Compound & Symmetry & System & Theory & Cell volume per atom [A^3/atom] & experiment \\
\hline
garnet-type Na$_3$Li$_3$Sc$_2$F$_{12}$ & - & - & r2SCAN meta-GGA & 12 & volume 12.52 Å³/atom (diffraction) \\
Li$_2$LuYO$_4$ & #123 & - & r2SCAN meta-GGA & 11 & - \\
PbGe$_2$Se$_3$ & #36 & - & optB88-vdW & 26 & - \\
ScAg$_2$ & #139 & - & r2SCAN meta-GGA & 19 & - \\
Nb$_2$Se & #12 & - & r2SCAN meta-GGA & 19 & volume 18.51 Å³/atom (diffraction) \\
Li$_2$NiAl$_3$ & #166 & - & DFT (PBE) & 16 & - \\
MoNiB$_2$ & #38 & - & r2SCAN meta-GGA & 9 & - \\
CsNaTiO$_3$ & #63 & - & r²SCAN+rVV10 & 15 & - \\
Cs$_2$KRhCl$_6$ & #225 & - & r²SCAN+rVV10 & 29 & - \\
La(HF$_2$)$_3$ & #200 & - & HSE06 hybrid DFT & 10 & - \\
MgGeN$_2$ & #26 & - & HSE06 hybrid DFT & 12 & - \\
Sr$_2$Rh$_2$Ir$_3$B$_4$ & #69 & - & r2SCAN meta-GGA & 14 & - \\
Cs$_4$BaI$_6$ & #139 & - & r2SCAN meta-GGA & 49 & - \\
HgZnBe₂Te₄ & I4̄, No. 82 & - & r²SCAN+rVV10 & 26 & - \\
CaSnTe$_2$ & #123 & - & r²SCAN+rVV10 & 32 & - \\
CaSbS$_2$Br & #62 & - & r2SCAN meta-GGA & 26 & - \\
TaNbSe$_2$S$_4$ & #11 & - & r²SCAN+rVV10 & 20 & - \\
LiIr$_2$Ga & #225 & - & DFT (PBEsol) & 13 & - \\
LuY2IrI3 & P21/m & - & r²SCAN+rVV10 & 31 & - \\
C54 TiSi$_2$ & #70 & - & r2SCAN meta-GGA & 14 & volume 14.14 Å³/atom (diffraction) \\
Cs$_3$Ta(O$_2$)$_4$ & #121 & - & r2SCAN meta-GGA & 19 & - \\
KNa5Te3 & I-4m2 & - & r²SCAN+rVV10 & 34 & - \\
NaAuPb & Imm2 & - & r2SCAN meta-GGA & 26 & - \\
Ca2Sb & I4/mmm & - & r²SCAN+rVV10 & 31 & Ca2Sb (I4mm): volume 30.04 Å³/atom (diffraction) \\
Cs$_2$Mo$_3$S$_3$ & #187 & - & r²SCAN+rVV10 & 25 & - \\
CuI & #129 & - & HSE06+D3 & 25 & CuI (F-43m): volume 29.08 Å³/atom (diffraction) \\
Nb3O7I & Ama2 & no spin & r²SCAN+rVV10 & 16 & - \\
NiHgIn$_4$ & #65 & - & r2SCAN meta-GGA & 23 & - \\
ThBe$_2$Ge$_2$ & #139 & - & DFT (PBEsol) & 16 & - \\
AcAuSb2 & P4/nmm & - & r²SCAN+rVV10 & 28 & - \\
CsTlF$_2$ & #225 & - & r²SCAN+rVV10 & 21 & - \\
K$_4$SnO$_4$ & #2 & - & r²SCAN+rVV10 & 20 & volume 19.83 Å³/atom (diffraction) \\